First-principles data

When cubic perovskite SrTaO3 (Pm-3m) is calculated with MACE-MPA-0 (machine-learned potential), the volume is 13.4 Å³/atom.
We ran PBE on Ti₂PdAu (Pmm2) (+1.5% uniaxial strain along [001]) and found that its volume is 16.4 Å³/atom.
We ran r2SCAN on LaHO₂ (P2₁/m) (-4.5% biaxial strain in the (001) plane) and found that its volume is 12.7 Å³/atom.
When NiSi₂ (Fm-3m) (-1% uniaxial strain along [001]) is calculated with revPBE, the volume is 13.7 Å³/atom. Measurements on unstrained NiSi2 (Fm-3m) find a volume of 13.17 Å³/atom (diffraction).
When α-cristobalite SiO₂ (P4₁2₁2) (at 1.5 GPa) is calculated with non-SCC DFTB (tight binding), the volume is 12.2 Å³/atom. When SiO2 (P41212) at ambient pressure is measured, the volume is 14.40 Å³/atom (338 K, diffraction).
We ran PBE on CaFeCoAs₂ (I-4m2) and found that its volume is 16.9 Å³/atom.
When NiAg11Sn3Sb (Pm) (-2% biaxial strain in the (100) plane) is calculated with MACE-MPA-0 (machine-learned potential), the volume is 18.8 Å³/atom.
When NiVTe₄ (P2₁/m) (-1.2% uniaxial strain along [010]) is calculated with PBEsol, the volume is 23.7 Å³/atom.
We ran PBEsol on Zr₄Hf₃N₇ (C2/m) (+2% biaxial strain in the (001) plane) and found that its volume is 11.9 Å³/atom.
We ran PBE on NbRu₂Ag (Fm-3m) and found that its volume is 15.7 Å³/atom.
We ran PBE on MgHfTa₂O₈ (C2) (+1% uniaxial strain along [001]) and found that its volume is 11.3 Å³/atom.
When wurtzite LiF (P6₃mc) is calculated with r2SCAN+D3(BJ), the volume is 9.8 Å³/atom. When LiF (Fm-3m) is measured, the volume is 8.17 Å³/atom (diffraction).
When ScTlS₂ (P6₃/mmc) (+2% biaxial strain in the (10-10) plane) is calculated with r2SCAN, the volume is 23.8 Å³/atom.
We ran PET-OMAD-S (machine-learned potential) on BiScS3 (R3c) (at 0.5 GPa) and found that its volume is 23.2 Å³/atom.
We ran LDA on Cu₂Tl₂SSe₃ (C2) and found that its volume is 23.5 Å³/atom.
We ran PBE on stannite Cu₂ZnGeSe₄ (at 6 GPa) and found that its volume is 20.8 Å³/atom. Measurements on Cu2ZnGeSe4 (I-42m) at ambient pressure find a volume of 21.73 Å³/atom (diffraction).
When Hg₃SnS₂Te₂ (P4/mmm) is calculated with r2SCAN, the volume is 25.8 Å³/atom.
We ran PET-OMat-S (machine-learned potential) on purple plague (AuAl2) (Fm-3m) and found that its volume is 18.5 Å³/atom. Experiment gives it a volume of 18.00 Å³/atom (diffraction).
When antifluorite Rb₂O is calculated with r2SCAN+D3(BJ), the volume is 25.2 Å³/atom. As measured, it has a volume of 25.52 Å³/atom (diffraction).
We ran PBEsol on RhCuAl₂ (P2/m) and found that its volume is 13.5 Å³/atom.
When ordered Ta₀.₅Nb₀.₅P (Imm2) (-3% biaxial strain in the (010) plane) is calculated with r2SCAN, the volume is 15.3 Å³/atom.
We ran PBEsol on α-LiH₂N and found that its volume is 7.7 Å³/atom. When it is measured, the volume is 8.15 Å³/atom (diffraction).
When CuAu-ordered CuInS₂ (P-4m2) is calculated with r2SCAN, the volume is 21.2 Å³/atom. Experiment gives CuInS2 (I-42d) a volume of 21.04 Å³/atom (diffraction).
We ran GFN1-xTB (tight binding) on HfTi₅N₆ (C2/m) (+1.6% uniaxial strain along [100]) and found that its volume is 9.3 Å³/atom.
When TaNb2WO8 (P-1) (-2% uniaxial strain along [010]) is calculated with r2SCAN, the volume is 11.5 Å³/atom.
When NaH (Fm-3m) (-1% biaxial strain in the (001) plane) is calculated with PBE+D3(BJ), the volume is 13.1 Å³/atom. As measured, unstrained NaH (Fm-3m) has a volume of 14.53 Å³/atom (diffraction).
We ran PBE on Al₃As₂Sb (P3m1) (-3% biaxial strain in the (11-20) plane) and found that its volume is 24.7 Å³/atom.
When BaCaMg4As4 (P2/m) (-1.6% biaxial strain in the (001) plane) is calculated with PET-OMAD-S (machine-learned potential), the volume is 24.3 Å³/atom.
When lonsdaleite Ge (-1.5% uniaxial strain along [11-20]) is calculated with r2SCAN, the volume is 22.7 Å³/atom. As measured, unstrained Ge (Fd-3m) has a volume of 22.63 Å³/atom (diffraction).
We ran PET-OMAD-S (machine-learned potential) on HfO₂ (Pca2₁) (-2.4% biaxial strain in the (001) plane) and found that its volume is 10.6 Å³/atom. Measurements on unstrained HfO2 (P21/c) find a volume of 11.53 Å³/atom (diffraction).
When Na₂NiTiO₄ (P2/m) (-0.75% biaxial strain in the (100) plane) is calculated with PBE, the volume is 10.6 Å³/atom.
When PbBe4SSe4 (Imm2) is calculated with PET-MAD-S 1.6 (machine-learned potential), the volume is 19.9 Å³/atom.